With r2SCAN, we obtain for γ-lithium metaborate a computed max. energy gap near E_F of 8.103 eV and a computed HOMO-LUMO gap of 8.103 eV. As measured, LiBO2 (P21/c) has an optical gap of 7.56 eV (vacuum-UV transmission cutoff).
With optB88-vdW, we obtain for monoclinic Cu2 Ni1 Pt1 in C2/m (remark: doubtful: it includes the strain energy of another functional's geometry) an E_f of -0.07 eV/atom.
Calculations on a neutral N vacancy (VN) (site 1 of 2) in beta-niobium subnitride (27-atom simulation cell, N-rich chemical potentials) with PBEsol yield a formation energy E_f of 3.87 eV.
With PBEsol, we obtain for orthorhombic In2 O8 Ta1 V1 in Amm2 an energy of mixing ΔE_mix (reference states: InVO4 and InTaO4, both in space group Cmcm) of 7.595 meV per atom and a m_h* (harmonic average over directions) of 1.671 m₀.
Calculations on a neutral Ga vacancy (3-fold site) in Ga3AsN2 in Cmc21 (36-atom cell, from the pure elements) with r2SCAN yield a formation energy E_f of 4.97 eV.
With LDA, we obtain for orthorhombic S3 Sn1 Sr1(010) in Pnma (thickness t = 7.7 Å) (remark: doubtful: it includes the strain energy of another functional's geometry) a surface energy per unit area of 0.80 J/m^2.
With PBEsol, we obtain for a substitutional S impurity at the N site (SN) in rhombohedral ordered Sc0.5Ga0.5N in R-3m (1-in-14 replacement) (remark: doubtful: it includes the strain energy of another functional's geometry) a ΔE_sub of 1.97 eV.
With PBE+D3(BJ), we obtain for trigonal Al1 As2 In2 Sb1(11-20) in P3m1 (thickness t = 6.6 Å) an electron affinity of 4.49 eV.
Calculations on monoclinic Li1 Na2 O6 Rh3(010) in C2/m (thickness t = 9.4 Å) with r²SCAN+D3(BJ)-ATM yield an electron affinity of 3.45 eV.
With rev-vdW-DF2, we obtain for hexagonal Al1 C3 Nb4 in P63/mmc a density of states within about 0.4 eV of the Fermi energy of 0.310 states/eV per atom.
Calculations on a substitutional Cl impurity at the O site (Cl_O) in tetragonal scheelite bismuth vanadium tetraoxide in I41/a (doped with 12.5% chlorine) with PBEsol+U yield a computed HOMO-LUMO gap of 1.769 eV.
With r2SCAN, we obtain for a neutral Si vacancy (VSi) in wurtzite carborundum (supercell of 36 atoms) a computed max. energy gap near E_F of 1.214 eV and a computed HOMO-LUMO gap of 0.000 eV. When undoped SiC (2H, P63mc) is measured, the band gap is 3.2 eV.
Calculations on ScSbGa2YN5 in Imm2 with r²SCAN+SOC yield a density of states within about 0.4 eV of the Fermi energy of 0.166 states/eV per atom.
With r2SCAN, we obtain for a substitutional Ti impurity at the Ga site (TiGa) in monoclinic ordered Sc0.5In0.25Ga0.25N in P21/m (1-in-4 replacement) (remark: doubtful: it includes the strain energy of another functional's geometry) a ΔE_sub of -3.00 eV.
Calculations on the (111) surface of Li2O in Fm-3m (21.4 Å film) with PBE+D3 yield an electron affinity of 0.78 eV.
Calculations on monoclinic ordered Sb2Se1.5Te1.5(010) in C2/m (thickness t = 6.2 Å) with PBEsol yield a surface energy per unit area of 0.51 J/m^2.
With HSE06, we obtain for rhombohedral Mg1 Se1 Sr1 Te1(11-20) in R3m (thickness t = 8.7 Å) an electron affinity of 2.51 eV.
Calculations on Li3Cl2I in I4/mmm with LDA yield a wavenumber of the lowest-lying optical phonon at the Brillouin zone centre (negative if imaginary) of -98.86 cm⁻¹, a mean clamped-ion dielectric constant of 3.560, a directionally averaged long-wavelength refractive index of 1.887 and a double refraction (n_e − n_o) of -0.058.
With PBEsol, we obtain for a neutral Cd vacancy (VCd) (site 1 of 4) in trigonal Cd2 Hg1 S3 in P3m1 (supercell of 36 atoms) an average outward breathing displacement of the defect's nearest neighbours of -0.125 Å and a maximum change in position of a host atom of 0.233 Å.
With MS2, we obtain for a substitutional Hf impurity at the Sc site (HfSc) in tetragonal Ag2 Sc1 in I4/mmm (doped with 20% hafnium) a density of states within about 0.4 eV of the Fermi energy of 0.368 states/eV per atom.
With PBE, we obtain for a substitutional Sn impurity at the Al site (SnAl) (next to 3 As and 1 Sb) in rhombohedral ordered AlAs0.5Sb0.5 in R3m (1-in-14 replacement) a lattice parameter along the a axis of 4.279 Å, a c of 20.79 Å, a ⟨d⟩ from the doped site to its 4 NNs of 2.804 Å and a ΔV/V (per-atom volumes) of 2.459 %.
With PBE, we obtain for CoNi4Si10 in C2/m a V/N of 13.2 Å3/atom.
Calculations on a neutral Ni vacancy in L11 NiCu in R-3m (32-atom cell) with PBEsol yield an average outward breathing displacement of the defect's nearest neighbours of -0.019 Å and a maximum change in position of a host atom of 0.038 Å.
Calculations on orthorhombic O4 Ti1 V1 in Cmmm with PBE yield an E_f of -2.67 eV/atom.
With MACE-MPA-0 (machine-learned potential), we obtain for half-Heusler LiInSn(110) in F-43m (thickness t = 11.8 Å) a surface energy per unit area of 0.42 J/m^2.
Calculations on a substitutional In impurity at the Al site (InAl) in orthorhombic Al1 Si2 Y2 in Immm (doped with 14.3% indium) with PBEsol yield a density of states within about 0.4 eV of the Fermi energy of 0.429 states/eV per atom.
Calculations on the (110) surface of IrO2 in P42/mnm (12.6 Å film) with PBE (remark: doubtful: it includes the strain energy of another functional's geometry) yield a surface energy per unit area of 1.43 J/m^2.
With r2SCAN, we obtain for a free-standing 2D crystal of ordered PbSe0.125S0.875 an ionisation energy of 4.62 eV.
With vdW-DF-cx, we obtain for tetragonal rutile tin(IV) oxide a V/N of 12.7 Å3/atom. As measured, it has a volume of 11.92 Å³/atom (diffraction).
Calculations on orthorhombic In1 Ni2 Sb1(100) in Pmn21 (thickness t = 5.7 Å) with AM05 (remark: doubtful: it includes the strain energy of another functional's geometry) yield a surface energy per unit area of 1.38 J/m^2.
Calculations on cubic Cu1 Se4 Zr2 in Fd-3m with PBEsol yield a V/N of 22.4 Å3/atom.
Calculations on a substitutional Se impurity at the S site (SeS) in cubic cobalt disulphide in Pa-3 (doped with 12.5% selenium) with optB88-vdW (remark: doubtful) yield a total spin magnetic moment of the cell of 2.947 μB.